DFT results

| Formula | Space group | Method | Result | experiment |
|---|---|---|---|---|
| MgCdZn2O4 | Pm | GGA-PBEsol | density 5.352 g/cm³; mean distance to the nearest neighbour 1.988 Å; mean distance from Cd to its 4 nearest neighbours 2.170 Å; mean distance from Mg to its 4 nearest neighbours 1.962 Å | - |
| In3Ga3Al2N8 | Pm | GGA-PBE | density 5.790 g/cm³; mean distance to the nearest neighbour 1.971 Å; lattice constant a 5.409 Å; lattice constant b 3.306 Å; lattice constant c 11.54 Å; β of the conventional cell 90.07 ° | - |
| CSi5 | C2/m | GGA-PBEsol | density 2.570 g/cm³; mean distance to the nearest neighbour 2.078 Å; lattice constant a 18.70 Å; lattice constant b 3.558 Å; lattice constant c 6.284 Å; β of the conventional cell 109.5 ° | - |
| Cd2Zn2TeSe3 | Fmm2 | GGA-PBE | density 5.333 g/cm³; mean distance to the nearest neighbour 2.572 Å; lattice constant a 8.531 Å; lattice constant b 8.586 Å; lattice constant c 12.24 Å; mean distance from Te to its 4 nearest neighbours 2.739 Å | - |
| MgCdZn4O6 | Cm | GGA-PBE | density 5.262 g/cm³; mean distance to the nearest neighbour 2.011 Å; lattice constant a 17.47 Å; lattice constant b 3.332 Å; lattice constant c 5.360 Å; β of the conventional cell 90.30 ° | - |
| BaPbSr2Sn4O12 | P4/mmm | GGA-PBEsol | density 7.230 g/cm³; mean distance to the nearest neighbour 2.205 Å; lattice constant a 5.776 Å; lattice constant c 8.170 Å; mean distance from Ba to its 12 nearest neighbours 2.914 Å; mean distance from Pb to its 12 nearest neighbours 2.909 Å | - |
| Ba3SrF4Cl4 | I4mm | GGA-PBE | density 4.298 g/cm³; mean distance to the nearest neighbour 2.790 Å; lattice constant a 6.182 Å; lattice constant c 14.51 Å; mean distance from Sr to its 4 nearest neighbours 2.522 Å; mean distance from Ba to its 4 nearest neighbours 2.673 Å | - |
| NbV3O8 | C222 | LDA | density 4.712 g/cm³; mean distance to the nearest neighbour 1.903 Å; lattice constant a 5.322 Å; lattice constant b 9.299 Å; lattice constant c 5.323 Å; mean distance from Nb to its 6 nearest neighbours 1.965 Å | - |
| Sn2GeN4 | I-42d | GGA-PBEsol | density 6.826 g/cm³; mean distance to the nearest neighbour 1.926 Å; lattice constant a 7.267 Å; lattice constant c 6.745 Å; mean distance from Sn to its 4 nearest neighbours 2.112 Å; mean distance from Ge to its 4 nearest neighbours 1.859 Å | - |
| Al3InGa2Sb6 | P1 | r²SCAN | density 4.889 g/cm³; mean distance to the nearest neighbour 2.674 Å; lattice constant a 7.599 Å; lattice constant b 7.600 Å; lattice constant c 8.460 Å; mean distance from In to its 4 nearest neighbours 2.810 Å | - |
| Cs2Rb2WSeO6 | P3 | LDA | density 4.887 g/cm³; mean distance to the nearest neighbour 2.134 Å; lattice constant a 6.404 Å; lattice constant c 7.611 Å; mean distance from Cs to its 6 nearest neighbours 3.064 Å; mean distance from Rb to its 6 nearest neighbours 2.899 Å | - |
| In4Ga4As3P5 | Amm2 | r²SCAN | density 4.867 g/cm³; mean distance to the nearest neighbour 2.444 Å; lattice constant a 4.063 Å; lattice constant b 16.28 Å; lattice constant c 11.53 Å; mean distance from As to its 4 nearest neighbours 2.512 Å | - |
| AlNi | C2/m | GGA-PBE | density 5.734 g/cm³; mean distance to the nearest neighbour 2.478 Å; lattice constant a 4.622 Å; lattice constant b 7.638 Å; lattice constant c 4.672 Å; β of the conventional cell 115.5 ° | AlNi (B2, Pm-3m): density = 5.9 g/cm³ |
| Ba2Mg4PbSb3 | P-4m2 | GGA-PBEsol | density 5.317 g/cm³; mean distance to the nearest neighbour 3.031 Å; lattice constant a 5.187 Å; lattice constant c 10.96 Å; mean distance from Pb to its 4 nearest neighbours 2.900 Å; mean distance from Sb to its 4 nearest neighbours 2.902 Å | - |
| YSc3Al2N6 | Pm | r²SCAN | density 4.301 g/cm³; mean distance to the nearest neighbour 2.030 Å; lattice constant a 5.538 Å; lattice constant b 3.161 Å; lattice constant c 7.985 Å; β of the conventional cell 92.03 ° | - |
| MgO | Fm-3m | GGA-PBE | density 3.495 g/cm³; mean distance to the nearest neighbour 2.123 Å; mean distance from Mg to its 6 nearest neighbours 2.123 Å | density = 3.56 g/cm³ (periclase, synthetic) |
| In2AlGaO6 | R3 | GGA-PBE | density 6.241 g/cm³; mean distance to the nearest neighbour 1.995 Å; lattice constant a 5.286 Å; lattice constant c 13.93 Å; mean distance from Ga to its 6 nearest neighbours 2.059 Å; mean distance from Al to its 6 nearest neighbours 1.967 Å | - |
| Nb3MoS3Se2Te3 | Pm | PBE+D3(BJ) | density 6.585 g/cm³; mean distance to the nearest neighbour 2.545 Å; lattice constant a 5.921 Å; lattice constant b 3.296 Å; lattice constant c 13.16 Å; β of the conventional cell 96.71 ° | - |
| SnPbI4 | P2/m | PBE+D3(BJ) | density 5.626 g/cm³; mean distance to the nearest neighbour 3.199 Å; mean distance from Pb to its 6 nearest neighbours 3.235 Å; mean distance from Sn to its 6 nearest neighbours 3.192 Å | - |
| Nb2Ti2C3N | I4/mmm | GGA-PBEsol | density 6.631 g/cm³; mean distance to the nearest neighbour 2.162 Å; lattice constant a 4.363 Å; lattice constant c 8.726 Å; mean distance from N to its 6 nearest neighbours 2.199 Å; mean distance from C to its 6 nearest neighbours 2.176 Å | - |
| Cs3Mg3Br7Cl2 | C2/m | r²SCAN | density 3.847 g/cm³; mean distance to the nearest neighbour 2.830 Å; lattice constant a 13.14 Å; lattice constant b 7.636 Å; lattice constant c 10.51 Å; β of the conventional cell 115.6 ° | - |
| SiC3 | C2 | r²SCAN | density 3.470 g/cm³; mean distance to the nearest neighbour 1.671 Å; lattice constant a 6.098 Å; lattice constant b 6.121 Å; lattice constant c 4.939 Å; β of the conventional cell 93.08 ° | - |
| K3NaTe2O8 | P-3m1 | GGA-PBEsol | density 3.548 g/cm³; mean distance to the nearest neighbour 2.043 Å; lattice constant a 6.060 Å; lattice constant c 7.703 Å; mean distance from Te to its 4 nearest neighbours 1.835 Å | - |
| PdSe2O5 | C2/c | rVV10 | density 4.828 g/cm³; mean distance to the nearest neighbour 1.784 Å; lattice constant a 12.21 Å; lattice constant b 5.675 Å; lattice constant c 7.174 Å; β of the conventional cell 107.7 ° | a = 12.198, b = 5.55, c = 7.2 Å (193 K, X-ray diffraction, on the paper's own axes) |